Calculated properties

According to PBE, HfNi5 [F-43m] (uniaxially strained by +3% along [110], zero transverse strain) (remark: doubtful) has a magnetic moment per atom of 0.09 μB per atom.
According to PBE, Ge3Pt4Si [Pm] has an electronic DOS in a window of about ±0.2 eV centered on the Fermi energy of 0.241 states/eV per atom.
At the revPBE level, NbSi6Ta2 [C222] (using the Ta2NbGe6 cell parameters) shows an electronic DOS in a window of about ±0.2 eV centered on the Fermi energy of 0.392 states/eV per atom.
According to revPBE, Ba2NbTe6Ti [P-3m1] (remark: doubtful) has a DOS(E_F) of 0.406 states/eV per atom.
According to GFN1-xTB (tight binding), Pt7Li [Fm-3m] has a volume of 15.6 Å3/atom. As measured, it has a volume of 14.41 Å³/atom (diffraction).
According to PET-OMAD-S (machine-learned potential), MoS5V [I4mm] (external pressure of 2 GPa) has a volume of 28.2 Å3/atom.
According to BLYP, Cu4Mg2S3Se3 [P3m1] has an electronic DOS in a window of about ±0.4 eV centered on the Fermi energy of 0.693 states/eV per atom.
According to rev-vdW-DF2, Ge2Se3Sn2Te [Pm] has a volume of 26.9 Å3/atom.
According to PET-OMat-S (machine-learned potential), geikielite (magnesium titanate) (uniaxial strain ∥ [11-20]: -3%) has a volume of 10.4 Å3/atom. Measurements on unstrained MgTiO3 (R-3) find a volume of 10.25 Å³/atom (diffraction).
According to PBEsol, MgZn2SeTe2 [Cm] (remark: without LO-TO splitting) has a highest optical phonon frequency at Γ of 299 cm^-1.
At the PBE level, Ba2O6ScTa [Pmm2] (remark: doubtful) shows a hole effective mass (harmonic mean over directions) of 1.726 m0.
According to r2SCAN, A15 Mo3Ga [Pm-3n] (-0.75% uniaxial strain along [001]) has a mass density of 9.875 g/cm^3, an average nearest-neighbor distance of 2.537 angstrom, a min. Mo–1NN distance of 2.453 angstrom, a maximum first-shell Mo–neighbour separation r_max of 3.028 angstrom and a mean lateral strain ε_lat of 0.179 %.